Calculated properties

* orthorhombic Cs3TaTe4 (111) surface (Pnma, orthorhombic): r2SCAN+rVV10 surface energy per unit area 0.2 J/m²
* hexagonal Nb2GaN (P63/mmc, hexagonal), spin-orbit: if heavy: DFT-r2SCAN logarithmic average phonon frequency ω_log 23.0 meV, clean-limit London penetration depth (r2SCAN, with any spin-orbit correction) 76 nm, clean-limit coherence length (r2SCAN, with any SOC correction) 895 nm, λ × mean-squared phonon energy from r2SCAN (SOC correction included, if any) 394 meV²
* rhombohedral NbS2 (R-3m, rhombohedral): rev-vdW-DF2 E_form -1.1 eV/atom [lab value: NbS2 (phase not stated): formation enthalpy -356 kJ/mol (298.15 K)]
* rhombohedral Hf3O2 (R-3c, rhombohedral), spin-orbit: if heavy: the Boltzmann equation for a metal (on r2SCAN's electron-phonon coupling, with PBEsol's spin-orbit correction) r2SCAN electron-phonon resistivity at 300 K, SOC-corrected where applicable 60.27 micro-ohm cm, ρph(300 K) along the best-conducting direction (r2SCAN, SOC-corrected where applicable) 43.24 micro-ohm cm, ratio of worst-direction to best-direction resistivity in r2SCAN, after any SOC correction 1.74, r2SCAN electron mean free path at 300 K, including any spin-orbit correction 10.4 nm, electron mean free time in the Drude model at 300 K 23.1 fs, line resistivity at 8 nm linewidth and 300 K (square cross-section, r2SCAN with any spin-orbit coupling correction) 78.7 micro-ohm cm
* ScAlO3 (R3m), temperature: 300: Boltzmann equation in the hybrid HSE06 orientationally averaged κph at T = 300 K from the BTE with HSE06 force constants 21.96 W/(m K), min. principal κL (300 K, BTE, HSE06) 19.12 W/(m K), HSE06 Boltzmann-transport lattice thermal conductivity anisotropy (highest/lowest direction) at 300 K 1.22, average phonon linewidth-to-frequency ratio at 300 K from the Boltzmann transport equation with HSE06 1.50 %, fractional contribution of the wave-like channel to κph at T = 300 K (BTE, HSE06 force constants) 1.00 %
* trigonal RbNaNb2Se4 (P-3m1, trigonal): DFT-HSE06 n-type Fermi surface complexity factor Nv*K* from HSE06 9.1, smallest principal electron effective mass (HSE06) 0.50 mₑ, HSE06 electron effective mass along the heaviest direction 1.37 mₑ, minimum vertical separation between the two lowest conduction bands near the CBM (HSE06) 0.03 eV, assured Fermi surface complexity factor for electrons from HSE06 9.1, assured conduction-band density of states effective mass at the HSE06 level 3.79 mₑ
* trigonal Mo2AsTe4 (P-3m1, trigonal): DFT-HSE06 computed band gap 1.0 eV
* RaAu (Pnma), (102) surface: DFT-r2SCAN surface energy per unit area 0.4 J/m²
* triclinic Ra2BaCoO4(O2) (P-1, triclinic): r2SCAN+U bulk modulus 54 GPa
* hexagonal MnBe3 (P63/mmc, hexagonal): DFT-r2SCAN total magnetic moment per atom 0.6 Bohr magnetons per atom
* Ca6AgIn2 (P42/mnm), (001) surface: DFT-r2SCAN surface energy per unit area 0.7 J/m²
* Sb2SeS2 (R-3m): DFT-HSE06 computed band gap 0.9 eV [lab value: Sb2SeS2 (alloy, Pnma): band gap 1.42 eV (film, optical transmission)]
* orthorhombic CaY2BiTe2 (Immm, orthorhombic): r2SCAN+rVV10 total magnetic moment per atom 0.0 Bohr magnetons per atom
* tetragonal Zn2BiSb3 (P41, tetragonal), temperature: 600, bands: hse06, carriers: electrons, doping: 19: strained cells' stresses (r2SCAN) input longitudinal modulus for the AMSET calculation 71 GPa
* orthorhombic PbP2N4 (Ama2, orthorhombic): DFT-r2SCAN E_form -0.4 eV/atom
* triclinic Cs2Sn5Si3B16N16F24 (P1, triclinic): DFT-HSE06 mean atomic volume 16 A^3/atom
* monoclinic WO2 (P21, monoclinic), temperature: 300: DFT-r2SCAN κph ∥ c (300 K, BTE, r2SCAN) 28.40 W/(m K)
* orthorhombic Gd2O3 (Pnma, orthorhombic): DFT-r2SCAN largest site-resolved magnetic moment 6.87 Bohr magnetons, spontaneous magnetization 0.00 T, magnetic energy difference ΔE = E_other − EFM (lowest-energy other order) -4 meV per magnetic atom
* rhombohedral GaSiAsSe (R3m, rhombohedral): MPB, on r2SCAN with the gap of HSE06 smallest centre-to-centre separation of a waveguide pair at λ = 1310 nm 1082 nm
* hexagonal Mo2SiAs (P-6m2, hexagonal): DFT-r2SCAN E_form -0.3 eV/atom
* monoclinic KInSb4 (C2, monoclinic), temperature: 300: derived from AMSET without the carriers' screening of phonons (r2SCAN's bands fitted to HSE06's, with spin-orbit coupling), and from the phonons' Boltzmann equation (r2SCAN+rVV10) maximum n-type thermoelectric figure of merit at 600 K (κL scaled from 300 K) 1.96
* orthorhombic PdBr2 (Pnnm, orthorhombic), temperature: 600, bands: hse06, carriers: electrons, doping: 19: perturbation theory (r2SCAN) high-frequency dielectric constant used as input to AMSET 6.4
* CaTiO2 (P-6m2): r2SCAN+U mean atomic volume 12 A^3/atom
* monoclinic Bi2AsS2 (C2/m, monoclinic): r2SCAN+rVV10 E_form -0.3 eV/atom
* trigonal LiCr(TeO3)2 (P3, trigonal): r2SCAN+U min ω_opt(Γ) 75 1/cm
* MgNiPdSb (P4/nmm): DFT-r2SCAN root-mean-square band velocity at EF 6.32 10⁵ m/s, maximum-to-minimum plasma frequency ratio 1.10
* rhombohedral Ta3Ru2 (R-3m, rhombohedral): a learned potential lowest two-atom swap energy from a machine-learned potential (MLIP-relaxed cells, no DFT relaxation) -0.10 eV, MLIP energy of the most stable alternative ordering relative to the crystal (smallest cells, or any cell if clearly below the crystal, relaxed with the MLIP but not DFT) -9 meV/atom
* trigonal Cr(IO3)(SeO3) (P3, trigonal), (01-11)-oriented surface: r2SCAN+U (remark: may be polar) surface energy per unit area 0.7 J/m²
* GaSn2Bi (I-42d): Boltzmann transport with scattering in proportion to the density of states (r2SCAN's bands fitted to HSE06's, with spin-orbit coupling) thermoelectric power of the undoped compound at 300 K, with relaxation time inversely proportional to the density of states -19 uV/K, thermoelectric power for 10²⁰ electrons/cm³ at 300 K assuming a relaxation time inversely proportional to the density of states -18 uV/K, thermopower at p = 10²⁰ cm⁻³ and T = 300 K with a scattering rate proportional to the density of states -11 uV/K
* orthorhombic Be3TeSe2 (100) surface (Imm2, orthorhombic): r2SCAN+rVV10 surface energy per unit area 0.6 J/m²
* hexagonal GeSiBr (P63/mmc, hexagonal), temperature: 300, bands: hse06, carriers: electrons, doping: 19: AMSET (r2SCAN's bands fitted to HSE06's, with spin-orbit coupling) Seebeck coefficient calculated with AMSET at 300 K and an electron concentration of 10¹⁹ cm⁻³ -182 uV/K, maximum n-type power factor at 300 K (AMSET) 17.1 μW/(cm K²), n-type PF_max at 300 K (AMSET, best axis) 25.7 μW/(cm K²), n-type power factor anisotropy at 300 K (AMSET, best-axis peak over worst-axis value at the same doping) 533.2, maximum n-type thermoelectric figure of merit at 300 K for an assumed κL 0.43
* hexagonal Ba5Tl3 (P63/mcm, hexagonal), wavelength: 555, thickness: 10: PBEsol, from the optical spectrum plasma frequency ωp of the free electrons 2.04 eV